Compound, Space group, Case, Method, Remark, Result, measured
Y2PtPdBi2, "R3m, rhombohedral", -, GGA-PBE, -, formation enthalpy -0.98 eV atom⁻¹, -
1T-platinum diselenide, -, -, optB88-vdW, doubtful: it relaxed to a cell whose proportions differ from the given one's by over 8%, DOS within ~0.2 eV of E_F 0.179 states/eV per atom, -
Co2Ni3Si10, "I4/mmm, tetragonal", (001)-plane biaxial strain: -1.5%, PET-OMat-S (machine-learned potential), -, atomic volume 12.9 Å^3/atom, -
tetragonal cesium superoxide, "I4/mmm, tetragonal", at 4 GPa, r2SCAN meta-GGA, doubtful: two programs disagree under PBEsol, d_min(O–first shell) 1.337 angstrom; d_max from O to its first coordination shell 1.337 angstrom, -
LiNbO2, P63/mmc, +2% biaxial strain in the (11-20) plane, GGA-PBEsol, -, lattice strain perpendicular to the (11-20) planes -0.705 %, -
Ga3Al2N5, I-4m2, -, r2SCAN meta-GGA, -, lattice constant a 3.150 angstrom; lattice constant c 22.20 angstrom; density 5.023 g/cc; average distance from each atom to its closest neighbor 1.915 angstrom, -
Mg2SnSiN4, "Aem2, orthorhombic", -, MACE-MPA-0 (machine-learned potential), -, atomic volume 12.6 Å^3/atom, -
Sr3MgPtO6, "R-3c, rhombohedral", "uniaxially strained by +1.6% along [1-100], zero transverse strain", revPBE, -, calculated energy band gap 2.82 eV, -
VTi2C2N, "P-3m1, trigonal", -, PET-OMAD-S (machine-learned potential), -, c44 208.3 GPa; Poisson's ratio (Voigt–Reuss–Hill average) 0.231; polycrystalline longitudinal sound velocity 9.696 km s⁻¹; polycrystalline transverse sound velocity 5.738 km s⁻¹; Debye temperature from elastic constants 900.8 K, -
In3La, "Pm-3m, cubic", -, PBE+D3(BJ), -, calculated energy band gap 0.00 eV, "band gap 0 eV (a metal, no gap)"
TiO2 (titanium dioxide), "P3_221, trigonal", in the SnO2 lattice, LDA+U, doubtful, electron effective mass m* 3.11 mₑ, "unstrained TiO2 (anatase, I41/amd): electron mass 1 m_e (approximate)"
InAlGa3Sb5, "Pm, monoclinic", uniaxial strain ∥ [001]: +3%, CHGNet 0.3.0 (machine-learned potential), -, atomic volume 31.2 Å^3/atom, -
L10 PtFe, "P4/mmm, tetragonal", -, GGA-PBEsol, not the ground state, calculated energy band gap 0.00 eV, -
In2GaAlSb4, "P3m1, trigonal", (0001)-plane biaxial strain: +2.4%, GGA-PBEsol, without LO-TO splitting, highest-frequency Γ mode without LO–TO splitting 297 cm-1, -
ZrPtSe4, "P2/m, monoclinic", -, PBE+D3(BJ), -, d_min(Zr–first shell) 2.662 angstrom; d_max from Zr to its first coordination shell 2.683 angstrom, -
B3 silver bromide, -, (001)-plane biaxial strain: +1.5%, GGA-PBE, -, atomic volume 31.5 Å^3/atom, unstrained AgBr (Fm-3m): volume 24.07 Å³/atom (diffraction)
BaSrTi2O6 (BST50), "P4/mmm, tetragonal", uniaxial strain ∥ [110]: -2.4%, GGA-PBEsol, -, strain-induced change in total energy 6.818 meV per atom; longitudinal stress in uniaxial tension (+) or compression (−) -7.416 GPa, -
AgBiF4, "Cmmm, orthorhombic", -, GW (G₀W₀@PBE), -, calculated minimum direct energy gap 4.085 eV, -
chalcopyrite lithium thioindate, -, -, PET-OMat-S+D3(BJ) (machine-learned potential), -, formation enthalpy -1.05 eV atom⁻¹, -
VS2 (vanadium disulfide), -, "freestanding sheet, in the WS2 lattice", GGA-PBEsol, -, calculated energy band gap 0.00 eV, -
W2Se3S, -, freestanding sheet, GGA-PBEsol, -, lattice constant a 3.240 angstrom; cell parameter along the b axis 5.608 angstrom; average distance from each atom to its closest neighbor 2.461 angstrom; out-of-plane distance between the outermost atoms 3.400 angstrom, -
Mg3ZnO4, "P2/m, monoclinic", -, r2SCAN meta-GGA, -, Debye temperature from elastic constants 797.7 K, -
Sr2TiNbO6, "P4/mmm, tetragonal", uniaxial strain ∥ [001]: -0.8%, MACE-MPA-0 (machine-learned potential), -, strain-induced change in total energy 0.724 meV per atom; longitudinal stress in uniaxial tension (+) or compression (−) -2.268 GPa, -
ZrSiC2, "P6_3mc, hexagonal", (0001)-plane biaxial strain: -1%, GGA-PBEsol, -, lattice constant a 3.252 angstrom; lattice constant c 11.29 angstrom; density 4.603 g/cc; average distance from each atom to its closest neighbor 1.965 angstrom; d_min(C–first shell) 1.899 angstrom; d_max from C to its first coordination shell 2.104 angstrom, -
Cs2Cd2I3Br3, "R-3m, rhombohedral", -, SevenNet-0 (machine-learned potential), -, c44 10.76 GPa; Poisson's ratio (Voigt–Reuss–Hill average) 0.309; polycrystalline longitudinal sound velocity 2.792 km s⁻¹; polycrystalline transverse sound velocity 1.468 km s⁻¹; Debye temperature from elastic constants 143.4 K, -
InGa5AsSb5, "Cm, monoclinic", -, r2SCAN meta-GGA, -, atomic volume 28.8 Å^3/atom, -
Ti3Zr3C4, P3m1, -, GGA-PBE, doubtful: it includes the strain energy of another functional's geometry, formation enthalpy -0.68 eV atom⁻¹, -
SrGe2Si2, "P-3m1, trigonal", -, GGA-PBE, -, DOS within ~0.2 eV of E_F 0.234 states/eV per atom, -
Sr2ZrNbO6, "I4/m, tetragonal", -, DFT-LDA, -, atomic volume 13.1 Å^3/atom, -
Zn5SeTe4, "Imm2, orthorhombic", -, Stillinger-Weber (force field), -, atomic volume 27.2 Å^3/atom, -
Ge5SiN8, "Pm, monoclinic", uniaxial strain ∥ [001]: -1%, GGA-PBE, -, atomic volume 12.3 Å^3/atom, -
HgZn2Sn3P6, "P-4m2, tetragonal", (110)-plane biaxial strain: +2%, PET-MAD-S 1.6 (machine-learned potential), -, "strain-induced change in total energy 5.084 meV per atom; average in-plane normal stress (+ tensile, − compressive) 1.735 GPa", -